Computed values

r2SCAN run on GaSe (Pnnm, #58) finished: static permittivity = 11.4; vs experiment: GaSe (P-6m2): static permittivity = 9.8 (in the basal plane, infrared channel spectra)
MVS run on Al3P2As (Imm2, #44) finished: hole mass (harmonic mean over directions) = 0.405 m_e
LDA run on ordered AlSe0.5S0.5 (R3m, #160) finished: volume = 18.6 Å³/atom
vdW-DF3-opt1 run on Sr2CuSi (Amm2, #38) finished: density of states within about 0.2 eV of the Fermi level = 0.586 states/eV per atom, mean Fermi velocity = 3.497 10⁵ m/s
Stillinger-Weber (force field) run on ordered Cd0.5Hg0.25Zn0.25S (P-4m2, #115) finished: elastic constant C44 = 32.94 GPa, Poisson's ratio (Hill average) = 0.298, longitudinal speed of sound in a polycrystal = 4.522 km/s, transverse speed of sound in a polycrystal = 2.424 km/s, elastic Debye temperature = 281.2 K
r2SCAN run on In2S3 (C2/c, #15) finished: energy relative to the C2/m structure = 54.74 meV/atom
HSE06 run on SrMg5 (P6/mmm, #191) finished: density of states within about 0.2 eV of the Fermi level = 0.466 states/eV per atom
PBEsol run on PbCd3S2Te2 (P3m1, #156) finished: hole mass (harmonic mean over directions) = 0.287 m_e